DFT results

crystal; symmetry; system; functional; remark; result; expt.
Pd₅Re₃; #65; -; MACE-MPA-0 (machine-learned potential); -; formation energy 0.17 eV per atom; -
TlOBr; #59; same cell size and shape as TlOCl; r2SCAN-L; -; theoretical band gap 0.81 eV; -
Fe5Ga2Si; I4/mmm; -; MACE-MPA-0 (machine-learned potential); -; volume 11.9 Å³ per atom; -
LaB₆; #221; -; rSCAN; doubtful: it includes the strain energy of another functional's geometry; formation energy -0.62 eV per atom; formation enthalpy = -400.4 kJ/mol (298 K, solution calorimetry in Pt)
CsMgIrCl6; P312; -; PBEsol; -; bulk modulus 20 GPa; -
Rb2Hg3Ti2S8; P-1; on the lattice of Rb2Hg3Sn2S8; MS0; -; theoretical band gap 2.18 eV; -
Os₂YGe₂; #139; -; MACE-MPA-0 (machine-learned potential); -; formation energy -0.39 eV per atom; -
Ni₂Fe; #62; -; r²SCAN; -; magnetic moment 1.43 μB per atom; Ni2Fe (alloy, Fm-3m): saturation moment per atom = 1.444 μB (2 K, SQUID)
Al₂Mo₅; #166; -; PBEsol; -; density of states within about 0.2 eV of the Fermi level 0.636 states/eV per atom; -
ordered NaBr₀.₅I₀.₅; #123; -; PBEsol+D3; -; bulk modulus 23 GPa; -
PtMnYP₂; #119; -; MACE-MPA-0 (machine-learned potential); -; "shear modulus (Hill average) 57.93 GPa; Young's modulus (Hill average) 151.3 GPa; elastic constant C11 222.3 GPa; elastic constant C12 97.52 GPa; elastic constant C13 85.94 GPa; elastic constant C33 189.5 GPa"; -
Mn2Fe3Ga3; Pmmm; -; PBEsol; -; "density of states within about 0.2 eV of the Fermi level 0.685 states/eV per atom; spin polarisation near the Fermi level -45.38 %; largest spin moment on one atom 2.492 μB"; -
Ga₂AuRh₂MnTi₂; #115; same cell size and shape as Ti₂MnRh₂CuGa₂; PBEsol; -; "density of states within about 0.2 eV of the Fermi level 0.370 states/eV per atom; shear modulus (Hill average) 81.65 GPa; Young's modulus (Hill average) 221.3 GPa; elastic constant C11 385.4 GPa; elastic constant C12 145.2 GPa; elastic constant C13 229.2 GPa"; -
Cu₅AuAg₂; #38; at p = 15 GPa; r²SCAN; doubtful: two programs disagree under PBEsol; "refractive index at 589 nm 0.813; refractive index at 193 nm 1.106"; -
WMo2Se4Te2; P3m1; -; LDA; -; electron effective mass 0.70 electron masses; -
Hf3Pt2NiSi3; Imm2; -; PBEsol; -; formation energy -0.97 eV per atom; -
CuLaBaS₂Se; #63; (100) in-plane biaxial strain of +3%; HSE06; -; theoretical smallest direct gap 2.143 eV; -
Al₂CuCoRh₂Ti₂; #115; -; PET-OMat-S (machine-learned potential); without LO-TO splitting; highest zone-center phonon 347 cm⁻¹; -
AgTi; #141; -; HSE06; -; magnetic moment 0.93 μB per atom; -
GaZnPd₂Y₄; #166; -; HSE06; -; formation energy -0.77 eV per atom; -
Pd₃Cu₃C₂; #155; -; LDA; -; theoretical band gap 0.00 eV; -
Ni5PtCu10; Cmmm; -; MACE-MPA-0 (machine-learned potential); -; lowest optical phonon at the zone centre (negative if imaginary) 91.98 cm⁻¹; -
C₁₂H₄P₂Se₂; #2; -; HSE06+D3(BJ); doubtful; hole mass (harmonic mean over directions) 1.883 m_e; -
Ga₆Co₅V; #71; (010) in-plane biaxial strain of +3%; PBEsol; -; "density of states within about 0.4 eV of the Fermi level 0.687 states/eV per atom; spin polarisation near the Fermi level 6.88 %; largest spin moment on one atom 1.550 μB; mean in-plane stress, positive in tension 5.288 GPa"; -
La4In3; R-3; -; HSE06; -; theoretical band gap 0.00 eV; -
Rb2MnFeC6N6; Fm-3m; -; r2SCAN-L; -; theoretical band gap 0.00 eV; -
Al₂Pu; #191; -; PBEsol; not the ground state; lowest optical phonon at the zone centre (negative if imaginary) 163.9 cm⁻¹; -
NiMnPd₆S₈; #10; uniaxially strained by +0.5% along [100]; r²SCAN; -; "longest distance from Ni to its first shell of neighbours 2.208 Å; mean transverse strain -0.166 %"; -
Al₁₀RhCuNi₈; #139; (001) in-plane biaxial strain of +1.5%; PBEsol; -; theoretical band gap 0.00 eV; -
Rh2O3(II)-type Fe₂O₃; -; (100) in-plane biaxial strain of -2.25%; r²SCAN; -; magnetic moment 2.00 μB per atom; unstrained Fe2O3 (γ, spinel with vacant octahedral sites, Fd-3m): saturation moment per atom = 0.495 μB (per Fe8/3O4 formula unit)
Ga₂Co₅Fe; #139; -; PBEsol; -; "density of states within about 0.2 eV of the Fermi level 0.916 states/eV per atom; spin polarisation near the Fermi level -56.53 %; largest spin moment on one atom 2.687 μB"; -
Ir₂MnGe; #225; -; WC; -; formation energy -0.10 eV per atom; -